Simulation summary

Compound & Space group & System & Theory & Remark & Mean atomic volume [Å³/atom] & observed \\
\hline
ordered Ga$_{0.5}$Al$_{0.5}$As$_{0.25}$Sb$_{0.75}$ & P3m1 & - & DFT-PBEsol & - & 27.4 & - \\
MgGe2 & R-3m & - & DFT-HSE06 & - & 20.9 & - \\
MgCN$_2$ & Pnma & - & DFT-PBEsol & - & 10.5 & - \\
SrPdGe$_3$ & I4mm & - & N12 & - & 20.0 & - \\
RbCdCl$_3$ & P6$_3$/mmc & -1.5% biaxial strain parallel to (10-10) & DFT-HSE06 & - & 29.6 & unstrained RbCdCl3 (Pnma): volume 26.90 Å³/atom (diffraction) \\
Sc$_2$FeAuC & P4/mmm & at 4 GPa & DFT-r2SCAN & - & 14.8 & - \\
Ti2Ru3Al & Cmmm & - & r2SCAN+SOC & - & 14.0 & - \\
V3Al & Pm-3n & - & mBEEF & doubtful & 13.6 & - \\
Ni$_2$B & I4/mcm & at 4.5 GPa & DFT-PBEsol & - & 8.4 & Ni2B (I4/mcm) at ambient pressure: volume 8.82 Å³/atom (diffraction) \\
Sc$_3$Zr & I4/mmm & - & MACE-MPA-0 (machine-learned potential) & - & 23.7 & - \\
ZrSeTe & C2/m & - & rVV10 & - & 29.0 & - \\
ordered Mg$_{0.5}$Cd$_{0.5}$S$_{0.5}$Se$_{0.5}$ & P3m1 & at 4 GPa & PET-OMat-S (machine-learned potential) & - & 24.6 & - \\
AuSb & P6$_3$/mmc & - & DFT (LDA) & - & 22.7 & - \\
ordered Mo$_{0.25}$W$_{0.75}$O$_3$ & Cm & - & DFT-PBEsol & - & 13.9 & - \\
La$_2$TeH$_4$ & R-3m & - & mBEEF & - & 16.8 & - \\
Pb2Bi2STe4 & R3m & - & r2SCAN+rVV10 & - & 33.6 & - \\